DFT results

Task: estimate the LDA result for Ca1 Se2 Y1 [Fd3̄m] (remark: doubtful: it includes the strain energy of another functional's geometry).
Answer: energy relative to the P4/mmm order -0.660 meV/atom

Task: estimate the r²SCAN result for Mo4 Pt4 Ru4 Ta1 W3 [Immm] (-1.5% biaxial strain in the (001) plane).
Answer: volume 14.7 Å³/atom

Q: What does LDA give for MgPd5Cd2 [I4/mmm]?
A: The formation energy is -0.45 eV/atom.

Q: What does PBEsol give for B6 Mn2 Sc1 [Immm] (spins alternating (010) planes)?
A: The volume is 8.4 Å³/atom.

Task: estimate the r2SCAN+D3(BJ) result for C₁₆H₁₀HgN₄S₄ [C2] (-1.6% biaxial strain in the (001) plane).
Answer: volume 12.0 Å³/atom
Experiment gives unstrained C16H10HgN4S4 (C2) a volume of 12.51 Å³/atom (105 K, diffraction).

Task: estimate the PBEsol+SOC result for Cr1 Ir2 Ni9 [P4/mmm].
Answer: magnetic moment 0.20 μB/atom

Q: What does PBEsol give for H6 Li1 Mn1 Na2 [P3̄m1] (remark: without LO-TO splitting)?
A: The highest zone-center phonon is 1661 cm-1.

Q: What does r²SCAN give for lithium thiogallate [I4̄2d]?
A: The hole mass (harmonic mean over directions) is 0.628 m_e and the median energy of the optical transitions is 7.067 eV.

Task: estimate the r²SCAN result for As1 Au1 Sr1 [P6₃/mmc].
Answer: formation energy -1.07 eV/atom

Task: estimate the PET-OMat-S (machine-learned potential) result for Au1 Fe4 Tb1 [F4̄3m].
Answer: volume 15.1 Å³/atom

Q: What does HSE06+D3(BJ) give for Pt2 S1 Se5 Ti1 [P3m1] (remark: doubtful)?
A: The calculated band gap is 0.21 eV.

Task: estimate the SCAN result for Au8 Ta1 Zr1 [Cmmm].
Answer: density of states within about 0.2 eV of the Fermi level 0.460 states/eV per atom